Sm2Pt3Ga5 [Ibam] | DFT (r2SCAN) | formation energy from the elements: -1.00 eV/atom
orthorhombic Y₄ZnTe₃ [Cmmm] | r2SCAN+rVV10 | formation energy from the elements: -1.28 eV/atom
monoclinic Mg₂Ge₃O₈ [C2/m] | DFT (r2SCAN) | formation energy from the elements: -2.19 eV/atom
tetragonal AgCu₂AsTe₄ [I4̄2m] | r2SCAN+rVV10 | formation energy from the elements: -0.02 eV/atom
orthorhombic GaAsSe₃ [Cmc2₁] | HSE06+D3 | formation energy from the elements: -0.35 eV/atom
monoclinic CoRhS₄ [P2₁/c] | DFT (r2SCAN) | formation energy from the elements: -0.51 eV/atom
monoclinic Ca₃Ge₂P₄ [P2₁/c] | DFT (r2SCAN) | formation energy from the elements: -0.94 eV/atom
monoclinic Rb₂ThMo₃O₁₂ [C2/c] | r2SCANh | formation energy from the elements: -2.54 eV/atom
MnFe2Co3 [P4/mmm] | revTPSS | formation energy from the elements: -0.10 eV/atom
Ba5SnI5 [C2/m] | DFT (r2SCAN) | formation energy from the elements: -1.66 eV/atom
2H-tantalum(IV) sulfide [P6₃/mmc] | rev-vdW-DF2 | formation energy from the elements: -1.12 eV/atom; vs expt.: formation enthalpy = -354 kJ/mol (powder, Kubaschewski's thermochemical tables)
ZnSc2O4 [Fd-3m] | r2SCANh | formation energy from the elements: -3.22 eV/atom